Computed values

YSeH (P$\bar{6}$m2), +0.5% isotropic strain within the (0001) plane | PBE0@PBE | calculated minimum direct band gap 3.472 eV
Sr$_{2}$Ca$_{2}$As$_{2}$O (Imm2), fixed Sr$_{2}$Ca$_{2}$Sb$_{2}$O cell | HSE06@PBE | calculated minimum direct band gap 1.850 eV
Be$_{4}$TeO$_{7}$ (F$\bar{4}$3m), under biaxial strain of -1.5% in the (111) plane, other dimensions fixed | HSE06@PBE | calculated minimum direct band gap 3.536 eV
Ga2AlN3 (P3m1), +3% biaxial strain in the (0001) plane | GW (G₀W₀@LDA) | calculated minimum direct band gap 3.174 eV; vs expt.: Ga2AlN3 (alloy, P63mc): band gap 4.09 eV (film, photoluminescence peak)
germanium monosulfide, freestanding sheet, +1% in-plane biaxial strain | DFT-PBEsol | calculated minimum direct band gap 1.941 eV
CdZnSSe (Pmc2$_{1}$) | PBE0@PBE | calculated minimum direct band gap 2.754 eV; vs expt.: Cd0.5Zn0.5S0.5Se0.5 (wurtzite, P63mc): band gap 2.45 eV (film, 300 K, optical transmission)
cubic perovskite potassium niobate | GW (G₀W₀@LDA) | calculated minimum direct band gap 3.318 eV
WMoSSe3 (P3m1), +1.5% shear strain between [1-100] and [11-20] | HSE06@PBE | calculated minimum direct band gap 2.051 eV
zinc blende aluminum arsenide (F$\bar{4}$3m) | DFT-PBEsol | calculated minimum direct band gap 1.726 eV; vs expt.: smallest direct gap 3.13 eV (Gamma-Gamma)
ordered PbS0.25Se0.25Te0.5 (R3m) | DFT-HSE06 (remark: doubtful: the step to a band edge, which was taken from another method's bands, may not hold here) | calculated minimum direct band gap 0.799 eV
BiGaTe$_{3}$, freestanding sheet, fixed BiSbTe$_{3}$ cell | DFT-PBEsol (remark: doubtful: the gap is so narrow that the bands may be crossed or inverted) | calculated minimum direct band gap 0.127 eV
YIn2BN4 (I4/mmm) | DFT-r2SCAN | calculated minimum direct band gap 0.651 eV
ScSbSeTe$_{2}$ (R3m), -1% isotropic strain within the (0001) plane | r²SCAN+rVV10 (remark: doubtful: the gap is so narrow that the bands may be crossed or inverted) | calculated minimum direct band gap 0.499 eV
GeSi$_{2}$O$_{6}$ (C222), at 2 gigapascals | DFT-PBEsol | calculated minimum direct band gap 4.732 eV
GaAl$_{2}$As$_{3}$ (P3m1), fixed GaAl$_{2}$P$_{3}$ cell | GW (G₀W₀@PBE) | calculated minimum direct band gap 2.716 eV
Ga3AlO6 (Cm), -0.5% biaxial strain in the (100) plane | PBE0@PBE | calculated minimum direct band gap 4.954 eV; vs expt.: Al0.5Ga1.5O3 (alloy, monoclinic beta, C2/m): band gap 5.15 eV (film, XPS energy loss onset)